Relaxed structures from a DFT study of Sn on C's site in Si2CN4 (Aea2)

They can include metastable forms and reference structures, such as a clean host or a free molecule. Learned potentials proposed many of the starting structures, and made any amorphous part.

A periodic cell (C11N48Si24Sn, charge -1, atomic moments summing to 0.7 μB), relaxed in r2SCAN with forces of up to 0.26 eV/Å left:
84
Lattice="10.9346 0 0 5.4673 -6.963 -7.2743 5.4673 6.963 -7.2743" pbc="T T T"
C 16.41 -0.05 -14.333
Sn 11.127 -0.066 -13.099
C 19.057 -0.087 -11.885
N 18.95 1.113 -11.944
N 19.224 -1.278 -11.77
N 13.882 -1.189 -11.829
C 13.788 0.02 -11.705
N 13.636 1.207 -11.553
Si 10.422 -2.846 -9.752
Si 14.131 4.022 -9.789
Si 7.692 -4.154 -9.677
Si 13.111 -4.234 -9.74
Si 15.857 -2.911 -9.693
Si 16.885 2.75 -9.71
Si 11.41 2.793 -9.732
Si 8.684 4.129 -9.719
N 10.97 -1.252 -9.584
C 10.965 -0.043 -9.549
N 10.972 1.162 -9.478
N 16.208 -1.279 -9.404
C 16.427 -0.091 -9.445
N 16.667 1.09 -9.427
N 11.594 -3.866 -8.987
N 14.331 -3.275 -8.976
N 8.89 -3.096 -8.989
N 12.914 3.105 -8.96
N 7.452 3.195 -8.963
N 15.62 3.653 -8.989
N 10.19 3.75 -8.956
N 17.09 -3.859 -8.926
N 16.147 5.829 -7.373
Si 11.431 -4.193 -7.304
Si 14.156 -2.891 -7.309
Si 8.847 -2.573 -7.331
N 8.973 -0.879 -7.314
Si 13.093 2.757 -7.291
Si 7.608 2.893 -7.278
Si 10.387 4.106 -7.285
Si 15.799 4.197 -7.344
Si 6.161 -3.928 -7.198
N 13.716 -1.27 -7.098
C 13.605 -0.069 -7.086
C 8.455 0.197 -7.142
N 11.01 -5.809 -7.011
N 13.49 1.131 -7.016
N 10.884 5.708 -7.041
N 7.974 1.282 -6.928
N 12.955 -3.871 -6.555
N 10.267 -3.186 -6.558
N 6.091 3.212 -6.554
N 15.656 -3.206 -6.543
N 7.509 -3.122 -6.493
N 11.564 3.082 -6.53
N 14.294 3.74 -6.545
N 8.851 3.85 -6.536
N 6.609 -5.318 -6.326
Si 7.527 -4.252 -5.055
Si 13.086 -4.21 -4.874
Si 10.338 -2.912 -4.855
Si 4.871 -2.841 -4.86
Si 5.974 2.797 -4.903
Si 14.153 4.067 -4.87
Si 11.437 2.724 -4.847
Si 8.725 4.14 -4.841
C 5.399 -0.014 -4.66
N 5.135 -1.188 -4.633
C 10.914 -0.096 -4.587
N 11.063 1.104 -4.568
N 5.647 1.166 -4.631
N 10.769 -1.291 -4.548
N 8.822 -3.277 -4.175
N 11.571 -3.895 -4.124
N 6.106 -3.753 -4.098
N 3.354 -3.232 -4.115
N 12.953 3.097 -4.097
N 7.483 3.169 -4.129
N 4.744 3.727 -4.135
N 10.23 3.711 -4.1
N 8.265 -1.299 -2.273
C 8.142 -0.104 -2.278
N 2.896 -1.191 -2.21
C 2.79 0.01 -2.195
N 8 1.099 -2.235
N 2.718 1.214 -2.134

A periodic cell (C11N48Si24Sn, charge -2), relaxed in r2SCAN with forces of up to 0.23 eV/Å left:
84
Lattice="10.9346 0 0 5.4673 -6.963 -7.2743 5.4673 6.963 -7.2743" pbc="T T T"
C 16.442 -0.032 -14.332
Sn 11.082 -0.036 -12.943
C 19.031 -0.05 -11.87
N 18.964 1.156 -11.867
N 19.093 -1.255 -11.812
N 14.074 -1.146 -11.787
C 13.835 0.044 -11.671
N 13.618 1.218 -11.507
Si 14.153 4.045 -9.798
Si 13.129 -4.198 -9.745
Si 7.719 -4.122 -9.671
Si 15.885 -2.895 -9.688
Si 10.44 -2.801 -9.737
Si 11.432 2.814 -9.729
Si 16.891 2.787 -9.698
Si 8.703 4.162 -9.71
N 11.002 -1.225 -9.487
C 10.998 -0.015 -9.5
N 16.244 -1.258 -9.411
C 16.444 -0.065 -9.444
N 16.666 1.12 -9.416
N 11.006 1.19 -9.416
N 11.609 -3.847 -8.985
N 14.352 -3.247 -8.969
N 8.905 -3.05 -8.979
N 12.933 3.144 -8.958
N 7.47 3.224 -8.962
N 15.635 3.697 -8.989
N 10.208 3.771 -8.951
N 17.118 -3.833 -8.923
Si 15.835 4.34 -7.354
Si 11.452 -4.169 -7.299
Si 14.184 -2.866 -7.299
Si 8.851 -2.527 -7.316
N 9.026 -0.828 -7.296
Si 13.133 2.799 -7.291
Si 7.615 2.934 -7.27
Si 10.41 4.122 -7.28
N 16.196 5.931 -7.348
Si 6.21 -3.914 -7.185
N 13.735 -1.242 -7.089
C 13.633 -0.039 -7.089
C 8.478 0.236 -7.137
N 10.906 5.727 -7.051
N 11.058 -5.793 -7.005
N 13.528 1.163 -7.033
N 7.96 1.309 -6.934
N 10.277 -3.17 -6.558
N 6.105 3.272 -6.558
N 12.976 -3.845 -6.544
N 15.681 -3.175 -6.541
N 7.503 -3.016 -6.477
N 11.594 3.104 -6.526
N 14.32 3.788 -6.549
N 8.879 3.868 -6.525
N 6.663 -5.292 -6.34
Si 7.52 -4.257 -5.085
Si 13.11 -4.176 -4.856
Si 10.344 -2.908 -4.853
Si 4.899 -2.8 -4.861
Si 5.976 2.871 -4.911
Si 14.157 4.12 -4.879
Si 11.474 2.734 -4.844
Si 8.762 4.178 -4.831
C 5.406 0.045 -4.668
N 10.772 -1.282 -4.551
N 5.16 -1.135 -4.642
C 10.948 -0.093 -4.596
N 11.131 1.102 -4.589
N 5.634 1.231 -4.638
N 8.835 -3.283 -4.18
N 11.589 -3.869 -4.117
N 6.118 -3.725 -4.092
N 3.372 -3.174 -4.113
N 12.985 3.114 -4.096
N 7.49 3.231 -4.127
N 10.254 3.69 -4.087
N 4.75 3.799 -4.125
N 8.256 -1.27 -2.328
C 8.156 -0.073 -2.317
N 8.028 1.133 -2.275
N 2.936 -1.157 -2.184
C 2.826 0.044 -2.181
N 2.766 1.249 -2.142

A periodic cell (C11N48Si24Sn, charge -3, atomic moments summing to 0.6 μB), relaxed in r2SCAN with forces of up to 0.31 eV/Å left:
84
Lattice="10.9346 0 0 5.4673 -6.963 -7.2743 5.4673 6.963 -7.2743" pbc="T T T"
C 16.382 0.038 -14.286
C 13.665 0.031 -11.866
N 13.788 -1.17 -11.838
N 13.564 1.23 -11.804
C 19.075 0.038 -11.654
N 19.258 -1.152 -11.548
N 18.789 1.227 -11.515
Si 7.739 -4.007 -9.775
Si 13.178 -4.289 -9.682
Si 10.474 -2.813 -9.709
Si 15.906 -2.809 -9.663
Si 11.442 2.819 -9.723
Si 16.934 2.88 -9.663
Si 8.756 4.229 -9.707
N 10.856 1.231 -9.579
Si 14.139 4.165 -9.622
C 10.886 0.024 -9.539
N 10.904 -1.179 -9.444
N 16.12 -1.135 -9.386
C 16.375 0.045 -9.413
N 16.607 1.232 -9.377
N 17.186 -3.7 -8.957
N 12.969 3.02 -8.955
N 11.675 -3.773 -8.915
N 14.408 -3.281 -8.932
N 8.96 -3.108 -8.932
N 7.528 3.275 -8.944
N 10.267 3.843 -8.948
N 15.694 3.781 -8.897
Si 6.077 -4.325 -7.299
Si 14.258 -2.953 -7.255
Si 8.766 -2.775 -7.259
N 12.8 0.808 -7.285
Si 13.026 2.513 -7.291
Si 7.71 2.885 -7.278
Si 10.435 4.176 -7.266
Si 11.475 -4.121 -7.246
Si 15.674 3.845 -7.171
N 5.896 -5.936 -7.135
C 13.358 -0.254 -7.138
C 8.287 0.063 -7.078
N 8.198 1.265 -7.108
Sn 14.991 -6.719 -7.022
N 10.965 -5.719 -6.972
N 8.385 -1.138 -7.002
N 10.833 5.799 -6.976
N 13.886 -1.323 -6.949
N 13.002 -3.873 -6.472
N 7.571 -3.747 -6.516
N 15.77 -3.268 -6.533
N 10.298 -3.089 -6.493
N 6.212 3.149 -6.52
N 11.608 3.174 -6.523
N 8.911 3.858 -6.509
N 14.385 2.953 -6.436
N 15.248 5.243 -6.357
Si 14.382 4.295 -5.078
Si 4.964 -2.838 -4.891
Si 13.127 -4.152 -4.768
Si 7.703 -4.109 -4.848
Si 10.392 -2.731 -4.802
Si 6.051 2.81 -4.834
Si 11.545 2.927 -4.818
Si 8.745 4.174 -4.816
N 5.32 -1.208 -4.665
C 5.516 -0.018 -4.668
N 10.732 -1.088 -4.565
C 10.947 0.102 -4.557
N 5.698 1.169 -4.637
N 11.17 1.286 -4.502
N 6.18 -3.763 -4.104
N 11.623 -3.675 -4.054
N 3.449 -3.157 -4.097
N 8.901 -3.149 -4.058
N 7.566 3.162 -4.082
N 13.045 3.353 -4.147
N 4.835 3.752 -4.077
N 10.28 3.867 -4.089
C 2.811 0.107 -2.283
N 7.881 1.047 -2.31
N 2.707 1.303 -2.335
N 2.941 -1.098 -2.204
N 8.154 -1.259 -2.122
C 8.37 -0.03 -1.792

A periodic cell (C11N48Si24Sn, charge -3, atomic moments summing to 0.6 μB), relaxed in r2SCAN with forces of up to 0.20 eV/Å left:
84
Lattice="10.9346 0 0 5.4673 -6.963 -7.2743 5.4673 6.963 -7.2743" pbc="T T T"
C 16.387 0.051 -14.333
Sn 11.724 -0.44 -13.942
C 13.345 -0.055 -12.136
N 13.502 1.18 -11.8
N 18.792 1.16 -11.79
N 13.951 -1.11 -11.703
C 19.098 -0.013 -11.716
N 19.334 -1.182 -11.547
Si 7.737 -4.022 -9.775
Si 11.44 2.834 -9.764
Si 13.21 -4.153 -9.697
Si 10.477 -2.817 -9.724
Si 15.937 -2.783 -9.696
Si 16.948 2.876 -9.694
Si 14.18 4.102 -9.689
Si 8.751 4.199 -9.741
C 10.912 0.024 -9.585
N 10.895 1.231 -9.627
N 10.906 -1.18 -9.483
N 16.232 -1.139 -9.375
C 16.422 0.047 -9.444
N 16.622 1.239 -9.427
N 17.181 -3.708 -8.963
N 12.954 3.103 -8.974
N 7.532 3.261 -8.958
N 10.257 3.831 -8.967
N 11.698 -3.763 -8.934
N 14.427 -3.202 -8.944
N 8.971 -3.125 -8.946
N 15.703 3.785 -8.921
Si 6.007 -4.206 -7.276
Si 11.5 -4.109 -7.264
Si 14.261 -2.866 -7.267
Si 8.77 -2.789 -7.275
N 12.831 0.913 -7.323
Si 13.013 2.604 -7.314
Si 7.736 2.862 -7.289
Si 10.412 4.185 -7.284
C 13.325 -0.176 -7.166
Si 15.741 3.883 -7.179
C 8.341 0.056 -7.106
N 8.303 1.261 -7.148
N 10.831 5.813 -7.065
N 5.375 -5.661 -6.956
N 11.006 -5.709 -7.013
N 13.767 -1.276 -6.958
N 8.396 -1.147 -7.014
N 15.798 -3.026 -6.563
N 7.567 -3.752 -6.549
N 13.033 -3.848 -6.521
N 10.311 -3.092 -6.521
N 6.213 3.024 -6.539
N 14.359 3.123 -6.485
N 11.599 3.211 -6.533
N 8.901 3.874 -6.522
N 15.473 5.282 -6.295
Si 14.463 4.31 -5.081
Si 7.686 -4.202 -4.883
Si 4.952 -2.796 -4.885
Si 13.143 -4.175 -4.835
Si 10.401 -2.752 -4.83
Si 6.105 2.784 -4.832
Si 11.565 2.928 -4.829
Si 8.769 4.269 -4.819
N 10.711 -1.103 -4.562
C 10.963 0.083 -4.588
N 11.208 1.262 -4.56
N 5.17 -1.16 -4.508
C 5.521 -0.01 -4.546
N 5.874 1.139 -4.508
N 13.074 3.322 -4.153
N 6.19 -3.696 -4.124
N 11.646 -3.692 -4.089
N 3.454 -3.225 -4.118
N 8.899 -3.175 -4.101
N 7.615 3.17 -4.095
N 4.866 3.693 -4.075
N 10.303 3.848 -4.101
N 2.945 -1.118 -2.33
C 2.812 0.086 -2.323
N 2.692 1.283 -2.281
N 8.266 -1.24 -2.165
C 8.178 -0.035 -2.178
N 8.05 1.164 -2.157

A periodic cell (C11N48Si24Sn, charge -3, atomic moments summing to 0.6 μB), relaxed in r2SCAN with forces of up to 0.25 eV/Å left:
84
Lattice="10.9346 0 0 5.4673 -6.963 -7.2743 5.4673 6.963 -7.2743" pbc="T T T"
C 16.432 -0.024 -14.332
Sn 10.907 -0.064 -12.923
C 19.563 0.028 -12.099
N 19.153 -1.18 -11.857
N 18.975 1.142 -11.844
N 14.117 -1.152 -11.732
C 13.811 0.026 -11.686
N 13.596 1.204 -11.545
Si 14.152 4.03 -9.803
Si 13.13 -4.201 -9.739
Si 7.716 -4.101 -9.682
Si 15.887 -2.891 -9.684
Si 10.44 -2.806 -9.741
Si 11.42 2.821 -9.721
Si 16.901 2.78 -9.716
Si 8.696 4.174 -9.711
N 10.994 -1.225 -9.475
C 10.989 -0.015 -9.502
N 16.24 -1.259 -9.388
C 16.452 -0.068 -9.443
N 16.666 1.117 -9.412
N 11.004 1.19 -9.425
N 11.614 -3.844 -8.979
N 14.355 -3.254 -8.966
N 8.913 -3.06 -8.971
N 12.926 3.142 -8.955
N 7.466 3.236 -8.956
N 15.632 3.677 -8.997
N 17.114 -3.836 -8.917
N 10.199 3.773 -8.94
Si 15.821 4.315 -7.358
N 16.153 5.904 -7.366
Si 11.461 -4.166 -7.289
Si 14.166 -2.868 -7.296
Si 8.854 -2.556 -7.312
N 8.973 -0.854 -7.276
Si 13.13 2.801 -7.284
Si 7.614 2.946 -7.269
Si 10.409 4.13 -7.271
Si 6.166 -3.938 -7.176
N 13.688 -1.249 -7.111
C 13.593 -0.046 -7.102
C 8.464 0.23 -7.133
N 10.901 5.735 -7.06
N 11.022 -5.783 -7.019
N 13.486 1.153 -7.04
N 7.99 1.324 -6.94
N 10.287 -3.159 -6.553
N 6.106 3.262 -6.554
N 12.977 -3.852 -6.544
N 7.517 -3.108 -6.491
N 15.673 -3.128 -6.541
N 11.589 3.109 -6.522
N 14.329 3.751 -6.545
N 8.875 3.881 -6.517
N 6.51 -5.307 -6.279
Si 7.479 -4.288 -5.083
Si 4.879 -2.789 -4.851
Si 5.978 2.877 -4.904
Si 14.163 4.216 -4.883
Si 13.148 -4.251 -4.848
Si 10.347 -2.915 -4.844
Si 11.496 2.751 -4.835
Si 8.767 4.178 -4.82
C 5.425 0.048 -4.66
N 10.721 -1.264 -4.551
N 5.173 -1.13 -4.626
C 10.952 -0.084 -4.592
N 11.188 1.104 -4.583
N 5.67 1.229 -4.637
N 8.827 -3.3 -4.183
N 11.604 -3.852 -4.121
N 6.105 -3.711 -4.079
N 3.355 -3.13 -4.111
N 7.498 3.228 -4.121
N 12.995 3.157 -4.095
N 10.252 3.675 -4.079
N 4.757 3.783 -4.117
N 8.251 -1.28 -2.342
C 8.153 -0.083 -2.32
N 8.027 1.125 -2.274
C 2.821 0.056 -2.168
N 2.749 1.261 -2.15
N 2.945 -1.143 -2.148

A periodic cell (C11N48Si24Sn, charge -1, atomic moments summing to 0.7 μB), relaxed in r2SCAN with forces of up to 0.22 eV/Å left:
84
Lattice="10.9346 0 0 5.4673 -6.963 -7.2743 5.4673 6.963 -7.2743" pbc="T T T"
C 16.406 0.036 -14.328
Sn 10.75 0.041 -13.096
N 13.834 -1.145 -11.861
C 13.756 0.061 -11.878
N 18.901 1.157 -11.847
N 13.629 1.259 -11.845
C 19.029 -0.045 -11.694
N 19.207 -1.226 -11.522
Si 7.753 -4.046 -9.789
Si 13.2 -4.157 -9.712
Si 10.474 -2.819 -9.73
Si 15.934 -2.773 -9.709
Si 11.457 2.821 -9.749
Si 16.956 2.889 -9.687
Si 14.185 4.13 -9.671
Si 8.767 4.208 -9.74
N 10.912 1.225 -9.582
N 10.913 -1.188 -9.476
C 10.919 0.017 -9.546
N 16.167 -1.115 -9.424
C 16.392 0.068 -9.44
N 16.597 1.259 -9.396
N 11.692 -3.776 -8.951
N 17.196 -3.683 -8.989
N 14.43 -3.215 -8.961
N 8.968 -3.127 -8.958
N 12.988 3.067 -8.987
N 7.548 3.252 -8.97
N 10.284 3.842 -8.982
N 15.723 3.838 -8.923
N 5.749 -5.85 -7.365
Si 6.085 -4.215 -7.342
Si 11.493 -4.123 -7.278
Si 14.273 -2.91 -7.276
Si 8.79 -2.767 -7.292
N 12.9 0.859 -7.306
Si 13.031 2.553 -7.326
Si 7.727 2.877 -7.302
Si 10.446 4.179 -7.299
Si 15.719 3.899 -7.194
C 13.428 -0.213 -7.14
C 8.291 0.062 -7.086
N 8.189 1.263 -7.091
N 11.001 -5.722 -7.021
N 8.398 -1.139 -7.025
N 10.867 5.795 -7.021
N 13.921 -1.294 -6.934
N 15.788 -3.237 -6.552
N 11.61 3.168 -6.555
N 13.027 -3.86 -6.53
N 7.584 -3.738 -6.546
N 10.316 -3.096 -6.527
N 14.371 3.098 -6.489
N 6.224 3.176 -6.538
N 8.918 3.872 -6.546
N 15.275 5.289 -6.32
Si 14.358 4.231 -5.049
Si 7.734 -4.083 -4.877
Si 4.972 -2.83 -4.899
Si 6.076 2.807 -4.856
Si 11.543 2.897 -4.853
Si 8.787 4.191 -4.858
Si 13.149 -4.166 -4.838
Si 10.441 -2.74 -4.843
C 5.547 -0.02 -4.658
N 5.283 -1.196 -4.625
N 10.807 -1.118 -4.565
C 10.968 0.081 -4.581
N 5.821 1.152 -4.633
N 11.123 1.274 -4.538
N 13.057 3.265 -4.172
N 6.207 -3.759 -4.134
N 11.647 -3.726 -4.093
N 3.464 -3.205 -4.125
N 8.927 -3.118 -4.091
N 7.594 3.192 -4.111
N 4.843 3.724 -4.095
N 10.309 3.877 -4.122
C 2.809 0.079 -2.287
N 2.7 1.277 -2.29
N 2.932 -1.126 -2.239
C 8.154 -0.036 -2.181
N 8.052 1.165 -2.195
N 8.221 -1.24 -2.119

A periodic cell (C11N48Si24Sn, charge -2), relaxed in r2SCAN with forces of up to 0.22 eV/Å left:
84
Lattice="10.9346 0 0 5.4673 -6.963 -7.2743 5.4673 6.963 -7.2743" pbc="T T T"
C 16.399 0.053 -14.317
Sn 20.587 0.322 -14.061
N 13.81 -1.131 -11.855
C 13.698 0.07 -11.884
N 13.609 1.27 -11.816
C 19.052 0.034 -11.596
N 19.322 -1.138 -11.52
N 18.721 1.214 -11.524
Si 7.763 -4.005 -9.799
Si 13.19 -4.153 -9.726
Si 10.485 -2.812 -9.728
Si 15.943 -2.781 -9.681
Si 11.454 2.821 -9.743
Si 16.947 2.906 -9.673
Si 14.178 4.11 -9.659
Si 8.771 4.233 -9.734
C 10.925 0.018 -9.566
N 10.899 1.226 -9.601
N 10.943 -1.186 -9.48
N 16.161 -1.112 -9.387
C 16.375 0.077 -9.413
N 16.562 1.272 -9.374
N 17.205 -3.701 -8.981
N 12.985 3.049 -8.969
N 7.541 3.289 -8.962
N 10.285 3.849 -8.973
N 11.699 -3.771 -8.931
N 14.434 -3.261 -8.948
N 8.978 -3.103 -8.949
N 15.711 3.841 -8.904
Si 6.126 -4.319 -7.325
Si 11.487 -4.107 -7.252
Si 14.276 -2.948 -7.259
Si 8.788 -2.748 -7.283
N 12.861 0.833 -7.293
Si 13.046 2.534 -7.3
Si 7.74 2.896 -7.299
Si 10.454 4.191 -7.292
N 6.017 -5.948 -7.151
C 13.404 -0.238 -7.151
Si 15.722 3.887 -7.166
C 8.334 0.089 -7.103
N 8.268 1.293 -7.123
N 10.966 -5.703 -7.009
N 13.915 -1.317 -6.969
N 8.411 -1.112 -7.028
N 10.881 5.811 -7.021
N 15.789 -3.291 -6.556
N 13.011 -3.859 -6.483
N 7.593 -3.706 -6.533
N 10.318 -3.063 -6.514
N 14.397 3.03 -6.463
N 6.232 3.123 -6.542
N 11.621 3.184 -6.547
N 8.926 3.895 -6.538
N 15.366 5.27 -6.294
Si 14.416 4.302 -5.075
Si 7.721 -4.086 -4.876
Si 4.974 -2.848 -4.915
Si 6.076 2.805 -4.856
Si 8.777 4.224 -4.852
Si 13.125 -4.155 -4.782
Si 10.418 -2.696 -4.827
Si 11.56 2.956 -4.838
N 5.306 -1.202 -4.709
C 5.56 -0.024 -4.68
N 10.731 -1.054 -4.574
C 10.955 0.136 -4.572
N 5.83 1.147 -4.597
N 11.169 1.32 -4.512
N 13.062 3.375 -4.167
N 6.206 -3.742 -4.118
N 11.631 -3.647 -4.064
N 3.466 -3.183 -4.118
N 8.913 -3.108 -4.081
N 7.59 3.213 -4.114
N 4.85 3.714 -4.082
N 10.302 3.906 -4.107
N 2.745 1.311 -2.378
N 2.964 -1.092 -2.254
C 8.105 -0.054 -2.267
C 2.839 0.114 -2.325
N 8 1.143 -2.35
N 8.198 -1.251 -2.122

A periodic cell (C11N48Si24Sn, charge +1, atomic moments summing to 0.7 μB), relaxed in r2SCAN with forces of up to 0.28 eV/Å left:
84
Lattice="10.9346 0 0 5.4673 -6.963 -7.2743 5.4673 6.963 -7.2743" pbc="T T T"
C 16.361 0.067 -14.3
N 19.445 -1.149 -12.041
C 19.178 0.023 -11.964
N 13.81 -1.147 -11.768
N 18.912 1.191 -11.834
C 13.73 0.063 -11.712
N 13.604 1.261 -11.682
Si 8.701 4.189 -9.753
Si 7.674 -4.08 -9.736
Si 13.119 -4.141 -9.677
Si 10.384 -2.79 -9.698
Si 15.889 -2.844 -9.672
Si 11.395 2.843 -9.711
Si 16.925 2.792 -9.729
Si 14.134 4.162 -9.706
N 10.776 -1.16 -9.519
C 10.861 0.042 -9.494
N 16.286 -1.216 -9.406
C 16.441 -0.023 -9.43
N 10.942 1.244 -9.411
N 16.601 1.176 -9.387
N 7.491 3.232 -8.961
N 12.92 3.171 -8.969
N 15.656 3.721 -8.99
N 10.204 3.87 -8.964
N 17.101 -3.838 -8.949
N 11.604 -3.749 -8.943
N 14.358 -3.197 -8.949
N 8.866 -3.118 -8.941
Si 6.009 -4.292 -7.265
Si 11.428 -4.087 -7.265
Si 14.215 -2.856 -7.272
Si 8.704 -2.778 -7.26
Si 13.019 2.752 -7.305
Si 7.732 2.857 -7.309
Si 15.705 3.975 -7.342
Si 10.383 4.22 -7.283
C 13.623 -0.048 -7.053
N 13.329 1.124 -7.052
N 5.669 -5.924 -6.963
N 10.986 -5.696 -6.985
N 13.922 -1.212 -6.995
N 8.303 -1.143 -7.006
C 8.141 0.046 -7.022
N 7.963 1.245 -6.973
N 10.776 5.829 -7.001
Sn 7.047 6.593 -7.022
N 7.524 -3.793 -6.518
N 12.957 -3.781 -6.535
N 15.714 -3.276 -6.545
N 10.239 -3.08 -6.521
N 11.546 3.192 -6.539
N 6.205 3.328 -6.489
N 14.273 3.679 -6.545
N 8.856 3.884 -6.514
N 5.898 4.9 -6.525
Si 13.109 -4.148 -4.865
Si 4.924 -2.849 -4.895
Si 11.435 2.863 -4.851
Si 14.195 4.157 -4.881
Si 7.665 -4.107 -4.836
Si 10.387 -2.756 -4.836
C 5.456 -0.013 -4.767
N 5.62 1.185 -4.842
Si 5.986 2.81 -4.79
Si 8.722 4.18 -4.804
N 5.288 -1.2 -4.671
C 10.955 0.041 -4.575
N 11.111 1.236 -4.56
N 10.812 -1.156 -4.519
N 6.136 -3.777 -4.103
N 11.59 -3.779 -4.114
N 3.405 -3.176 -4.131
N 8.846 -3.08 -4.11
N 7.498 3.194 -4.082
N 12.935 3.289 -4.117
N 4.734 3.725 -4.078
N 10.226 3.815 -4.085
C 2.795 0.066 -2.433
N 2.761 1.265 -2.414
N 2.773 -1.143 -2.277
N 7.951 1.174 -2.189
C 8.179 -0.004 -2.125
N 8.4 -1.189 -2.001

A periodic cell (C11N48Si24Sn, charge +3, atomic moments summing to 0.6 μB), relaxed in r2SCAN with forces of up to 0.14 eV/Å left:
84
Lattice="10.9346 0 0 5.4673 -6.963 -7.2743 5.4673 6.963 -7.2743" pbc="T T T"
C 16.352 0.082 -14.3
N 13.714 -0.999 -12.347
N 19.425 -1.113 -12.092
C 19.203 0.066 -11.964
C 13.688 0.17 -11.887
N 19.002 1.247 -11.795
N 13.58 1.324 -11.658
Si 7.664 -4.049 -9.764
Si 13.11 -4.123 -9.688
Si 15.862 -2.851 -9.672
Si 10.376 -2.782 -9.699
Si 11.383 2.841 -9.695
Si 16.904 2.755 -9.742
Si 8.678 4.187 -9.697
Si 14.12 4.193 -9.672
N 10.74 -1.147 -9.531
C 10.829 0.053 -9.48
N 16.313 -1.258 -9.358
C 16.477 -0.064 -9.403
N 16.645 1.132 -9.383
N 10.914 1.256 -9.384
N 17.08 -3.907 -8.961
N 7.464 3.209 -8.958
N 12.906 3.175 -8.96
N 15.636 3.674 -8.996
N 10.199 3.897 -8.973
N 11.599 -3.738 -8.947
N 8.862 -3.157 -8.931
N 14.354 -3.207 -8.942
Si 15.666 3.885 -7.351
Si 6.083 -4.285 -7.267
Si 11.428 -4.069 -7.264
Si 14.222 -2.889 -7.263
Si 8.723 -2.783 -7.257
Si 12.99 2.706 -7.302
Si 7.719 2.79 -7.322
Si 10.391 4.234 -7.3
N 6.095 -6.075 -7.149
N 13.297 1.071 -7.062
Sn 7.269 6.154 -7.071
N 10.959 -5.682 -7.004
N 8.296 -1.162 -7.025
N 14.014 -1.234 -6.96
C 13.65 -0.086 -7.037
C 8.171 0.026 -7.003
N 10.742 5.842 -6.983
N 8.034 1.23 -6.912
N 8.795 3.937 -6.584
N 7.542 -3.78 -6.477
N 12.952 -3.782 -6.522
N 15.707 -3.414 -6.515
N 10.243 -3.065 -6.509
N 11.507 3.176 -6.546
N 6.181 3.252 -6.491
N 14.242 3.638 -6.533
N 5.885 4.805 -6.534
Si 4.908 -2.841 -4.885
Si 11.394 2.893 -4.855
Si 8.69 4.224 -4.859
Si 14.169 4.188 -4.891
Si 13.103 -4.117 -4.847
Si 7.658 -3.988 -4.787
Si 10.402 -2.713 -4.828
N 5.348 -1.211 -4.757
C 5.513 -0.021 -4.757
Si 5.965 2.815 -4.764
N 5.687 1.177 -4.731
N 10.868 -1.12 -4.52
C 10.942 0.086 -4.548
N 11.038 1.288 -4.492
N 6.112 -3.774 -4.088
N 11.571 -3.781 -4.113
N 3.358 -3.057 -4.102
N 8.85 -2.999 -4.089
N 7.468 3.31 -4.081
N 12.893 3.334 -4.116
N 4.699 3.731 -4.079
N 10.188 3.901 -4.112
N 2.711 1.233 -2.488
C 2.749 0.077 -2.265
N 7.949 1.186 -2.274
C 8.185 0.014 -2.134
N 8.425 -1.161 -1.941
N 2.705 -1.11 -1.823
